DFT results

| crystal | symmetry | case | method | remark | result | measured |
|---|---|---|---|---|---|---|
| Bi4S3Te3 | C2/m | - | r2SCAN+D3(BJ) | - | calculated minimum direct band gap 0.178 eV | Bi2Te1.5S1.5 (alloy, R-3m): band gap 0.2 eV (ARPES at 10-80 K) |
| ordered NiGe0.375Si0.625 | Pm | -0.75% equibiaxial strain in (001) | DFT-LDA | - | D(E) averaged from about 0.4 eV below to about 0.4 eV above EF 0.289 states/eV per atom | - |
| La3AlGe | Pm-3m | - | DFT (PBE) | without LO-TO splitting | maximum zone-center phonon frequency (no LO-TO splitting) 201 cm⁻¹ | - |
| BiAlO3 | P4mm | - | PBE+D3(BJ) | - | D_calc 7.988 g/cm³; mean nearest-neighbor separation 1.937 Å; unit-cell parameter a 3.640 Å; lattice parameter c 4.455 Å; minimum pair distance r_min around Bi sites 2.346 Å | BiAlO3 (perovskite, R3c): density 8.201 g/cm³ (from unit-cell volume) |
| ordered Ga0.5In0.5N | Pmc21 | ordered, space group Pm, 67% unlike pairs | revPBE | doubtful: it includes the strain energy of another functional's geometry | ΔE vs. P3m1 order -30.19 meV atom⁻¹ | - |
| Al3N3O4Ti2 | I-4m2 | at a pressure of 8 GPa | DFT (PBEsol) | - | calculated bandgap 0.00 eV | - |
| SnMoS3Se | P3m1 | at 1.5 GPa | r2SCAN+rVV10 | - | average volume per atom 20.5 Å^3/atom | - |
| Ga2InO6Sc | P-3m1 | - | DFT (PBE) | - | lowest q = 0 optical phonon frequency ν_opt (minus sign if imaginary) 93.00 cm⁻¹ | - |
| MgTiO3 | P4mm | - | DFT (PBE) | - | formation enthalpy -2.74 eV per atom | MgTiO3 (R-3): formation enthalpy -1571.1 kJ/mol (298 K) |
| Cd3HgS3Se | Pm | +1.5% uniaxial strain along [001] | Stillinger-Weber (force field) | - | elastic strain energy 1.587 meV atom⁻¹; stress along the uniaxial loading direction (positive for tension) 1.359 GPa | - |
| beta-Sn3N4 | P63/m | - | r2SCAN meta-GGA | doubtful | hole effective mass mh* harmonically averaged over directions 2.279 m_0 | - |
| Au5Sn | R32 | -0.8% biaxial strain in the (10-10) plane | DFT-LDA | - | calculated bandgap 0.00 eV | unstrained Au5Sn (R32): band gap 0 eV (a metal, no gap) |